ZnAs2F12 [P-1, No. 2], pressure: 4.5 GPa by rev-vdW-DF2 => V/N 11 Å³ per atom
Cd6S2SeTe3 [P3m1, No. 156] by PET-OMat-S (machine-learned potential) => V/N 32 Å³ per atom
Zr2WTi2C5 [R-3m, No. 166], pressure: 16 GPa by DFT-HSE06 => near-Fermi-level density of states (DOS, window half-width ≈ 0.4 eV) 0.167 states/eV per atom
SnTiCl6 [Fm-3m, No. 225] by DFT-HSE06 (remark: doubtful: it includes the strain energy of another functional's geometry) => E_f -1.3 eV atom⁻¹
SnGeSeTe [R3m, No. 160] by DFT (LDA) => lowest q = 0 optical phonon frequency ν_opt (minus sign if imaginary) 40.48 cm^-1
K2CdSiTe4 [I-42m, No. 121], biaxial ε_∥ = +3%, (110) plane by DFT-r2SCAN => strain energy per atom 8.181 meV per atom, average of the two in-plane principal stresses (tension taken as positive) 1.240 GPa
MgNb2O5 [Cmcm] by DFT-HSE06 => theoretical direct band gap 1.245 eV
Zr4Si2CN [P-3m1, No. 164], using the Ti4Si2CN cell parameters by DFT-r2SCAN => bulk elastic modulus 383 GPa
Pb3Zn3SeTe5 [P2/m, No. 10] by PET-OMAD-S (machine-learned potential) => arithmetic mean of the Voigt and Reuss shear moduli 18.33 GPa, polycrystalline Young's modulus (Hill) 48.93 GPa, Hill-averaged Poisson ratio 0.335, speed of sound (longitudinal, polycrystalline) 3.059 km/s, isotropic aggregate V_S 1.525 km/s, Debye temperature from elastic constants 169.9 K
LiHgSeH [R-3m] by DFT-HSE06 => theoretical VBM–CBM gap 1.8 eV
ScSb3S3Te3 [Pm, No. 6] by r²SCAN+D3(BJ) (remark: doubtful) => electron effective mass m* 0.50 m_e
SrSbO3 [C2/m, No. 12] by DFT (LDA) => reciprocal of the direction-averaged inverse hole effective mass 0.908 m_e
HfZrSn2S8 [C2/m, No. 12], biaxial ε_∥ = -1.2%, (001) plane by DFT-PBEsol (remark: doubtful: the gap is so narrow that the bands may be inverted) => electron effective mass m* 0.48 m_e
SrPb2Sb2 [R-3m, No. 166] by DFT (LDA) => V/N 33 Å³ per atom
Ti3ZrO8 [P-42m, No. 111] by SevenNet-0 (machine-learned potential) => V/N 10 Å³ per atom
BaMnSb2 [P4/nmm, No. 129], using the SrMnSb2 cell parameters by LAK => net spin moment 0.0 Bohr magnetons per atom
InGa2 [I4/mmm, No. 139], +3% biaxial (001) strain at constant perpendicular cell length by BEEF-vdW (remark: doubtful: the k-mesh, or the interpolation on it, may be too coarse) => strain energy per atom 7.757 meV per atom, average of the two in-plane principal stresses (tension taken as positive) 1.849 GPa
YAu4Ag2 [I4/mmm, No. 139] by DFT (LDA) => V/N 18 Å³ per atom
PuRu2Si2 [Fmmm, No. 69], biaxial ε_∥ = +2.4%, (001) plane by DFT-PBEsol (remark: not the ground state) => a-axis length 5.925 Å, b 5.947 Å, cell parameter along the c axis 9.447 Å, theoretical density 10.02 g/cm³, mean nearest-neighbour distance 2.538 Å, minimum distance from Pu to its nearest neighbors 3.160 Å
Co5PtPdNi3 [Amm2, No. 38] by DFT-HSE06 => near-Fermi-level density of states (DOS, window half-width ≈ 0.2 eV) 0.323 states/eV per atom, spin polarisation in the vicinity of the Fermi level -37.20 %, largest atomic spin magnetic moment 2.252 μ_B
Hf5Pt3 [P4/mmm, No. 123] by DFT-r2SCAN => near-Fermi-level density of states (DOS, window half-width ≈ 0.2 eV) 0.571 states/eV per atom
Ca2BiNbO6 [C2/m, No. 12], uniaxial [010] strain of -2% by DFT-PBEsol (remark: doubtful) => electron effective mass m* 0.47 m_e
SrFeAlSe4 [P4/nbm, No. 125] by M06-SX => net spin moment 0.7 Bohr magnetons per atom
VRh7 [P-6m2] by DFT-PBEsol => lowest q = 0 optical phonon frequency ν_opt (minus sign if imaginary) 104.8 cm^-1
TaNbW2Co8 [P3m1, No. 156], uniaxial [1-100] strain of -4.5% by DFT-PBEsol => near-Fermi-level density of states (DOS, window half-width ≈ 0.4 eV) 1.429 states/eV per atom, strain energy per atom 32.52 meV per atom, uniaxial stress (tension positive) -19.21 GPa
InSeCl7 [P1, No. 1], pressure: 2 GPa by HSE06+D3 => maximum first-shell bond length around indium 2.384 Å, relative change in volume ΔV/V_0 -14.18 %
ZnCoS2 [P-4m2, No. 115], using the ZnCoSe2 cell parameters by PBEsol+DMFT => theoretical VBM–CBM gap 1.8 eV
SrCu3 [R-3m] by DFT-PBEsol => lowest q = 0 optical phonon frequency ν_opt (minus sign if imaginary) 68.21 cm^-1
ZnInPS [R3m, No. 160] by DFT-PBEsol => V/N 22 Å³ per atom
B2 iron monosilicide by DFT-r2SCAN => a-axis length 2.726 Å, theoretical density 6.877 g/cm³, mean nearest-neighbour distance 2.361 Å, minimum distance from Fe to its nearest neighbors 2.361 Å, maximum first-shell bond length around iron 2.361 Å [experiment: FeSi (Pm-3m): a = 2.77 Å (film, X-ray diffraction); FeSi (cubic, P213): density = 6.1 g/cm³ (298 K)]
Cd6Zn [R-3, No. 148] by DFT (LDA) (remark: doubtful) => near-Fermi-level density of states (DOS, window half-width ≈ 0.2 eV) 0.382 states/eV per atom
Si4CSn2Ge [P1, No. 1], Cm-type order, 33% pairs of dissimilar atoms by DFT-r2SCAN => V/N 21 Å³ per atom